First-principles data

Na3Ag3As2 in R-3m, #166, lattice parameters set to Na3Ag3Sb2 values / HSE06 hybrid DFT / onset of strong absorption (10 per μm) 1.550 eV / reflectance at 589 nm 35.33 % / refractive index at 589 nm 3.747 / extinction coefficient at 589 nm 0.801 / refractive index at 193 nm 0.987 / extinction coefficient at 193 nm 1.571
AgHS in Pmc21, #26 / DFT (PBEsol) / density 4.743 g/cm³ / mean distance to the nearest neighbour 1.732 Å / lattice constant a 5.899 Å / lattice constant b 4.174 Å / lattice constant c 8.016 Å / mean distance from the Ag site to its 4 nearest neighbours 2.590 Å
VFe in P4/mmm / PBEsol+SOC / net moment 0.79 μB/atom; vs experiment: VFe (Pm-3m): net moment = 0.41 μB/atom (roughly)
TaCo8 in I4/mmm, #139 / SevenNet-0 (machine-learned potential) / elastic constant C44 99.50 GPa / Poisson's ratio (Hill average) 0.348 / longitudinal speed of sound in a polycrystal 5.063 km/s / transverse speed of sound in a polycrystal 2.445 km/s / elastic Debye temperature 363.1 K
Mn4C3O in R-3m / PBEsol+DMFT / calculated band gap 0.00 eV
VOF2 (vanadyl difluoride) in C2/c, #15 / AM05 / density of states within about 0.4 eV of the Fermi level 0.431 states/eV per atom / spin polarisation near the Fermi level 91.89 % / largest spin moment on one atom 1.024 μB
CoPdNi2Si4 in Pm, +3% biaxial strain in the (001) plane, other dimensions held / rev-vdW-DF2 / density of states within about 0.2 eV of the Fermi level 0.287 states/eV per atom
Mn2CrGeS6 in R3 / optB88-vdW / density of states within about 0.2 eV of the Fermi level 0.469 states/eV per atom / spin polarisation near the Fermi level -91.23 % / largest spin moment on one atom 2.567 μB
KAlTe2 in P42/m, #84, -3% isotropic strain within the (001) plane / evGW0@PBEsol / calculated band gap 3.46 eV
Hg3Zn2S5 in I-4m2, #119 / r2SCAN meta-GGA / calculated smallest direct gap 0.619 eV
Pd2Si in P-62m, +0.75% uniaxial strain along [11-20] / DFT (PBEsol) / volume 13.9 Å³/atom; vs experiment: unstrained Pd2Si (P-62m): volume = 13.94 Å³/atom (diffraction)
CaPb2Br6 in R-3m, #166 / HSE06 hybrid DFT (remark: doubtful: it includes the strain energy of another functional's geometry) / energy of formation -1.45 eV/atom